DFT results

Measurements on CdTe (F-43m) find a highest zone-centre phonon of 141 cm⁻¹ (Raman scattering). According to r2SCAN, wurtzite cadmium telluride (remark: without LO-TO splitting) has an ω_max(Γ) of 142 cm⁻¹. In experiments on BaCaC2O6 (P21/m), the highest zone-centre phonon is 1511 cm⁻¹ (295 K, Raman scattering). At the PBEsol+D3(BJ) level, BaCaC2O6 (space group R-3m) (remark: without LO-TO splitting) shows an ω_max(Γ) of 1475 cm⁻¹. At the PBEsol level, Co2NiSi6 (space group P-3m1, #164) (remark: without LO-TO splitting) shows an ω_max(Γ) of 412 cm⁻¹. According to PBEsol, cubic ReO3 (space group Pm-3m) (+2% uniaxial strain along [001]) (remark: without LO-TO splitting) has an ω_max(Γ) of 716 cm⁻¹. According to SevenNet-0 (machine-learned potential), LuSc3Ga2Al2O12 (space group R3, #146) (remark: without LO-TO splitting) has an ω_max(Γ) of 687 cm⁻¹. According to PBEsol, SrSnO3 (space group Pm-3m) (on the lattice of SrTiO3) (remark: without LO-TO splitting) has an ω_max(Γ) of 886 cm⁻¹. In experiments on InSb (F-43m) at ambient pressure, the highest zone-centre phonon is 184.8 cm⁻¹. According to PBE, zinc-blende InSb (space group F-43m) (at 4 GPa) (remark: without LO-TO splitting) has an ω_max(Γ) of 184 cm⁻¹. According to PET-OMAD-S (machine-learned potential), tin antimonide (SnSb) (space group P4/mmm, #123) (+0.75% uniaxial strain along [110]) (remark: without LO-TO splitting) has an ω_max(Γ) of 122 cm⁻¹. At the SevenNet-l3i5 (machine-learned potential) level, Fe2Pd (space group P-6m2, #187) (remark: without LO-TO splitting) shows an ω_max(Γ) of 367 cm⁻¹. According to SevenNet-l3i5 (machine-learned potential), PtFe (space group Pm-3m, #221) (remark: not the ground state; without LO-TO splitting) has an ω_max(Γ) of 208 cm⁻¹. Measurements on unstrained SiO2 (P42/mnm) find a highest zone-centre phonon of 966.2 cm⁻¹ (Raman). According to Vashishta (force field), beta-tridymite silicon dioxide (space group P6_3/mmc, #194) (+1.6% uniaxial strain along [0001], other dimensions held) (remark: without LO-TO splitting) has an ω_max(Γ) of 547 cm⁻¹. According to r2SCAN, perovskite potassium magnesium hydride (+1.5% biaxial strain in the (001) plane) (remark: without LO-TO splitting) has an ω_max(Γ) of 1249 cm⁻¹. According to PBEsol, ScInO3 (space group R3c, #161) (+1% biaxial strain in the (10-10) plane, other dimensions held) (remark: without LO-TO splitting) has an ω_max(Γ) of 607 cm⁻¹. Experiment gives unstrained BN (hexagonal, P63/mmc) a highest zone-centre phonon of 1370 cm⁻¹ (Lorentz oscillator parameters from literature infrared data). At the PBE level, w-boron nitride (+3% biaxial strain in the (0001) plane, other dimensions held) (remark: without LO-TO splitting) shows an ω_max(Γ) of 1076 cm⁻¹. According to PET-MAD-S 1.6 (machine-learned potential), K2Sn2CS (space group P3m1) (remark: without LO-TO splitting) has an ω_max(Γ) of 472 cm⁻¹. According to MACE-MPA-0 (machine-learned potential), In2GaAlO6 (space group R3) (remark: without LO-TO splitting) has an ω_max(Γ) of 628 cm⁻¹. At the GFN1-xTB (tight binding) level, TiS2 (space group P-3m1) (+2% biaxial strain in the (0001) plane) (remark: doubtful: it relaxed to a cell whose proportions differ from the given one's by over 8%; without LO-TO splitting) shows an ω_max(Γ) of 305 cm⁻¹. According to PET-OMAD-S (machine-learned potential), ordered Ga0.5In0.5N (space group P3m1, #156) (remark: without LO-TO splitting) has an ω_max(Γ) of 671 cm⁻¹. At the PBEsol level, ScInAl2O6 (space group R3, #146) (+2% biaxial strain in the (11-20) plane, other dimensions held) (remark: without LO-TO splitting) shows an ω_max(Γ) of 646 cm⁻¹. According to vdW-DF, Sn3PtS8 (space group R-3m, #166) (+1.6% biaxial strain in the (0001) plane) (remark: without LO-TO splitting) has an ω_max(Γ) of 304 cm⁻¹. At the PBEsol level, KSnH3 (space group Pm-3m, #221) (remark: without LO-TO splitting) shows an ω_max(Γ) of 555 cm⁻¹. At the SevenNet-0 (machine-learned potential) level, ordered Sn0.5Si0.5O2 (space group I4_1md, #109) (remark: without LO-TO splitting) shows an ω_max(Γ) of 828 cm⁻¹. According to PBEsol, ordered Cd0.5Zn0.5S (space group P3m1, #156) (+1% uniaxial strain along [0001]) (remark: without LO-TO splitting) has an ω_max(Γ) of 321 cm⁻¹. At the MACE-MPA-0 (machine-learned potential) level, TiSiC2 (space group P6_3mc, #186) (remark: without LO-TO splitting) shows an ω_max(Γ) of 679 cm⁻¹. Measurements on ScN (Fm-3m) find a highest zone-centre phonon of 340.7 cm⁻¹ (film, spectroscopic ellipsometry). At the PBE level, h-ScN (space group P63/mmc) (remark: without LO-TO splitting) shows an ω_max(Γ) of 500 cm⁻¹. At the Stillinger-Weber (force field) level, Cd3Hg3SeTe5 (space group Cm) (remark: without LO-TO splitting) shows an ω_max(Γ) of 201 cm⁻¹. At the PET-OMAD-S (machine-learned potential) level, K2CuAs (space group Cmcm, #63) (remark: without LO-TO splitting) shows an ω_max(Γ) of 276 cm⁻¹. According to Stillinger-Weber (force field), Cd4ZnSe2Te3 (space group Imm2, #44) (remark: without LO-TO splitting) has an ω_max(Γ) of 265 cm⁻¹. At the PET-OMAD-S (machine-learned potential) level, YGa3Al2N6 (space group Cm, #8) (remark: without LO-TO splitting) shows an ω_max(Γ) of 744 cm⁻¹. At the r2SCAN level, ordered Mg0.5Zn0.5 (space group P-6m2, #187) (+1.5% biaxial strain in the (0001) plane, other dimensions held) (remark: without LO-TO splitting) shows an ω_max(Γ) of 254 cm⁻¹. At the SevenNet-0 (machine-learned potential) level, InGaS3 (space group R3c, #161) (remark: without LO-TO splitting) shows an ω_max(Γ) of 330 cm⁻¹. At the EAM (force field) level, L12 AuAg3 (space group Pm-3m, #221) (remark: without LO-TO splitting) shows an ω_max(Γ) of 172 cm⁻¹.